DFT results

1. MgGa2Te4 (I-4), temperature: 300: r2SCAN+rVV10 κ_ph ∥ c (300 K, BTE, r2SCAN) 5.06 W/m·K
2. Cd₃O₂S (Cc, monoclinic): DFT-r2SCAN κ_ph ∥ c (300 K, BTE, r2SCAN) 4.02 W/m·K
3. Al₂GaP₃ (P3m1, trigonal), temperature: 300: r2SCAN+rVV10 κ_ph ∥ c (300 K, BTE, r2SCAN) 37.64 W/m·K, isotope effect P = κ_pure/κ_nat − 1 on the lattice thermal conductivity at 300 K in vdW-corrected r2SCAN 2.35 %
4. chalcopyrite GaCuTe₂, temperature: 300: DFT-r2SCAN κ_ph ∥ c (300 K, BTE, r2SCAN) 11.87 W/m·K [observed: thermal conductivity = 5.5 W/(m K) (polycrystal, 97% dense, 300 K, absolute steady-state method)]
5. BeAl2S4 (I-4), temperature: 300: DFT-r2SCAN κ_ph ∥ c (300 K, BTE, r2SCAN) 26.67 W/m·K
6. VLaN₃ (C2/m, monoclinic), temperature: 300, grain: 20: DFT-r2SCAN κ_ph ∥ c (300 K, BTE, r2SCAN) 1.78 W/m·K
7. Cd2ZnSe2S (Imm2), temperature: 300: DFT-r2SCAN κ_ph ∥ c (300 K, BTE, r2SCAN) 6.65 W/m·K
8. Zn₄MgSe₅ (I4̄, tetragonal), temperature: 300: DFT-r2SCAN κ_ph ∥ c (300 K, BTE, r2SCAN) 12.51 W/m·K
9. Ga₂MgSiN₄ (Pmn2₁, orthorhombic), temperature: 300, grain: 20: DFT-r2SCAN κ_ph ∥ c (300 K, BTE, r2SCAN) 75.46 W/m·K
10. Mg₂BaO₃ (Cmc2₁, orthorhombic), temperature: 300: DFT-r2SCAN κ_ph ∥ c (300 K, BTE, r2SCAN) 6.40 W/m·K
11. Hf₃Lu₄O₁₂ (P1̄, triclinic), temperature: 300: DFT-r2SCAN κ_ph ∥ c (300 K, BTE, r2SCAN) 4.91 W/m·K
12. NbAlO₄ (P2/c, monoclinic), temperature: 300: DFT-r2SCAN κ_ph ∥ c (300 K, BTE, r2SCAN) 12.37 W/m·K [observed: NbAlO4 (C2/m): thermal conductivity = 2 W/(m K) (polycrystal, 90.6% dense, 298 K, laser flash with DSC heat capacity)]
13. alpha-cristobalite GeO2 (P41212), temperature: 300, grain: 1: DFT-r2SCAN κ_ph ∥ c (300 K, BTE, r2SCAN) 8.87 W/m·K [observed: GeO2 (P42/mnm): thermal conductivity = 52.9 W/(m K) (film, 1100 nm, along c, 300 K, time-domain thermoreflectance)]
14. ZnCu₂GeTe₂S₂ (P1, triclinic), temperature: 300: r2SCAN+rVV10 κ_ph ∥ c (300 K, BTE, r2SCAN) 6.69 W/m·K
15. wolframite-type TaGaO₄, temperature: 300: DFT-r2SCAN κ_ph ∥ c (300 K, BTE, r2SCAN) 11.80 W/m·K
16. YLa₃O₆ (R3̄, rhombohedral), temperature: 300: DFT-r2SCAN κ_ph ∥ c (300 K, BTE, r2SCAN) 6.52 W/m·K
17. YSc2N3 (P-3m1): DFT-r2SCAN κ_ph ∥ c (300 K, BTE, r2SCAN) 14.85 W/m·K
18. ZnAg₂SiTe₄ (I4̄, tetragonal), temperature: 300: r2SCAN+rVV10 κ_ph ∥ c (300 K, BTE, r2SCAN) 1.01 W/m·K
19. TaMgLaSrO₆ (P2₁, monoclinic), temperature: 300: DFT-r2SCAN κ_ph ∥ c (300 K, BTE, r2SCAN) 3.68 W/m·K
20. MgZn2Se3 (Cmc21), temperature: 300, grain: 20: DFT-r2SCAN κ_ph ∥ c (300 K, BTE, r2SCAN) 13.40 W/m·K [observed: MgZn2Se3 (alloy, P63mc): thermal conductivity = 2.287 W/(m K) (295 K, photopyroelectric calorimetry)]
21. ZnMgCaP₂ (P3m1, trigonal), temperature: 300: r2SCAN+rVV10 κ_ph ∥ c (300 K, BTE, r2SCAN) 3.61 W/m·K
22. SnCdAg₂SeS₃ (Pc, monoclinic), temperature: 300: r2SCAN+rVV10 κ_ph ∥ c (300 K, BTE, r2SCAN) 0.45 W/m·K
23. ZnCuAgSiTe₄ (I4̄, tetragonal), temperature: 300: r2SCAN+rVV10 κ_ph ∥ c (300 K, BTE, r2SCAN) 3.09 W/m·K
24. Hg2ZnS3 (Cc), temperature: 300: DFT-r2SCAN κ_ph ∥ c (300 K, BTE, r2SCAN) 0.75 W/m·K
25. Zn2GaO2N (P63mc), temperature: 300, grain: 20: DFT-r2SCAN κ_ph ∥ c (300 K, BTE, r2SCAN) 35.90 W/m·K
26. AlGaCu₂Te₄ (I4̄, tetragonal), temperature: 300: DFT-r2SCAN κ_ph ∥ c (300 K, BTE, r2SCAN) 10.85 W/m·K
27. ZrSiO₄ (I4₁/amd, tetragonal), temperature: 300: DFT-r2SCAN κ_ph ∥ c (300 K, BTE, r2SCAN) 24.16 W/m·K [observed: thermal conductivity = 4.05 W/(m K) (zircon, single crystal, along c, 311 K, natural mineral, high vacuum apparatus)]
28. InZn₂AgS₄ (I4̄, tetragonal), temperature: 300: DFT-r2SCAN κ_ph ∥ c (300 K, BTE, r2SCAN) 3.26 W/m·K
29. MgLa₂GeO₆ (P2₁/c, monoclinic), temperature: 300: DFT-r2SCAN κ_ph ∥ c (300 K, BTE, r2SCAN) 2.85 W/m·K
30. Be₄Te₃Se (P4̄3m, cubic), temperature: 300: r2SCAN+rVV10 κ_ph ∥ c (300 K, BTE, r2SCAN) 43.63 W/m·K
31. CdCuAgSiSe₄ (Pc, monoclinic), temperature: 300: DFT-r2SCAN κ_ph ∥ c (300 K, BTE, r2SCAN) 1.13 W/m·K
32. Be₂MgSe₃ (Cmc2₁, orthorhombic), temperature: 300, grain: 20: DFT-r2SCAN κ_ph ∥ c (300 K, BTE, r2SCAN) 21.29 W/m·K